First-principles data

BiSb3Se3Te3 [Pm], neutral Te vacancy (V_Te) (next to 1 Bi and 2 Sb), 40-atom cell, from the pure elements | r²SCAN+rVV10 (remark: doubtful: it includes the strain energy of another functional's geometry) | defect formation energy: 1.50 eV
Co3InSnS2 [R-3m], neutral antisite Co on the In sublattice (Co_In), 28-atom cell | GGA-PBEsol | total magnetic moment per cell: 4.001 μ_B | maximum site-projected spin moment: 2.253 μ_B
ordered Ba0.5Ca0.5Ga2P2 [P-3m1], (11-20) surface, 7.9 Å film | r2SCAN meta-GGA | theoretical smallest direct gap: 0.753 eV
diamond-cubic Ge, (001) surface, 8.5 Å film, hydrogen-capped | GGA-PBE | electron affinity (EA): 3.59 eV
TlInV2O6 [R3] | GGA-PBEsol | effective mass of electrons: 3.15 m₀
GeSiCSn [R3m], neutral Si vacancy (V_Si), 28-atom cell, from the pure elements | GGA-PBE | defect formation energy: 2.38 eV
AuInTe2 [R3m], Ag-on-Au substitution (Ag_Au), 1 in 7 | GGA-PBEsol | ΔE_sub: -0.07 eV
KFe2As2 [I4/mmm], (101) surface, 3.6 Å film | GGA-PBE | mean nearest-neighbor separation: 2.539 Å | slab thickness between the outermost nuclei: 2.642 Å | smallest interatomic separation: 2.327 Å
ordered Sn0.5Ge0.5 [Pmma] | GGA-PBE | atomic volume: 30.0 Å3/atom
TiCrSb2 [P-3m1], (11-20) surface, 6.1 Å film | PET-OMat-S (machine-learned potential) | surface energy γ: 1.15 J m⁻²
ordered Cd0.6Hg0.4S0.6Se0.4 [R3m] | GGA-PBEsol (remark: doubtful: it includes the strain energy of another functional's geometry) | formation energy per atom: -0.42 eV/atom
ordered Ga0.75Al0.25As [P3m1], neutral As vacancy (V_As) (site 1 of 4), 32-atom cell, from the pure elements | GGA-PBE (remark: doubtful) | defect formation energy: 3.58 eV
MgB2 [Cmmm] | GGA-PBEsol | electronic density of states near the Fermi level (within about 0.4 eV): 0.226 states/eV per atom
In3AsSb2 [I-4m2] | LAK | theoretical bandgap: 0.00 eV
spinel Ge3N4 | GGA-PBE | atomic volume: 10.3 Å3/atom
CaV2As2 [P-3m1] | GGA-PBEsol (remark: doubtful: it includes the strain energy of another functional's geometry) | formation energy per atom: -0.55 eV/atom
MgZn2S2Se [P3m1], neutral native Mg interstitial (Mg_i), 24-atom cell, from the pure elements | WC (remark: doubtful: it includes the strain energy of another functional's geometry) | defect formation energy: 1.57 eV
Y4Bi3Sb [Pm-3m], neutral antisite Sb on the Bi sublattice (Sb_Bi), 32-atom cell | GGA-PBE | theoretical energy gap between occupied and unoccupied states: 0.000 eV
SrTiNi2Sb2 [R3m], (11-20) surface, 4.3 Å film | DFT-LDA | VBM depth below vacuum: 3.53 eV
In4Ga2P3As3 [P3m1], Se-on-P substitution (Se_P) (site 1 of 3), 11.1% Se | GGA-PBEsol | lattice parameter a: 4.164 Å | c lattice constant: 20.24 Å | ⟨d⟩ from the doped site to its 4 NNs: 2.680 Å | volumetric strain based on volume per atom: 1.450 %
Hf2TaNbC4 [C2/m], (010) surface, 6.4 Å film | r2SCAN meta-GGA | electronic density of states near the Fermi level (within about 0.2 eV): 0.363 states/eV per atom
YTaO4 [P2_1] | RPBE | theoretical smallest direct gap: 3.385 eV; vs experimental value: YTaO4 (C2/c): optical gap = 5.0 eV (single crystal, absorption edge from Tauc plots of polarized transmittance)
Ge2NPO [Cc], (010) surface, 9.3 Å film | AM05 (remark: doubtful: it includes the strain energy of another functional's geometry) | surface energy γ: 0.87 J m⁻²
BAlN2, (11-20)-oriented slab, about 9 Å thick (on the ordered crystal's own axes) | AM05 | VBM depth below vacuum: 5.07 eV
Mg3STe2 [P-3m1], (11-20) surface, 8.0 Å film | GGA-PBEsol | electron affinity (EA): 3.77 eV
BaZrGe2 [Pmn21], (100) surface, 7.8 Å film | DFT-LDA | surface energy γ: 0.79 J m⁻²
IrCoNiSi6 [Imm2], neutral Si vacancy (next to 1 Co, 1 Ir, 2 Ni and 6 Si), 36-atom cell | GGA-PBEsol | average outward relaxation of the first-neighbor shell around the defect: -0.021 Å | largest atomic shift in the host crystal: 0.131 Å
B2AlAsSb2 [P3m1], (11-20) surface, 3.8 Å film | GGA-PBEsol | mean nearest-neighbor separation: 2.159 Å | slab thickness between the outermost nuclei: 2.677 Å | smallest interatomic separation: 2.017 Å
TlGa3Ge4Te4 [Cm], atomically thin sheet, 2 layers | revPBE+D3(BJ) (remark: doubtful) | VBM depth below vacuum: 4.39 eV
Ta4BC [I422] | DFT-LDA (remark: doubtful: it includes the strain energy of another functional's geometry) | ΔH_mix relative to Ta2B (I4/mcm) and Ta2C (I4/mcm): 1.183 meV/atom
Hf3S5Se, As substituting for S (site 1 of 2) in a sheet, 5% As | r2SCAN meta-GGA | vertical distance between the top and bottom atoms: 3.100 Å | ⟨d⟩ from the doped site to its 3 NNs: 2.671 Å | per-atom area change ΔA/A0: -0.407 %
ordered CdS0.25Se0.75 [P3m1], neutral native S interstitial (S_i), 32-atom cell | HSE06@PBE | theoretical max. energy gap near EF: 1.348 eV | theoretical energy gap between occupied and unoccupied states: 1.348 eV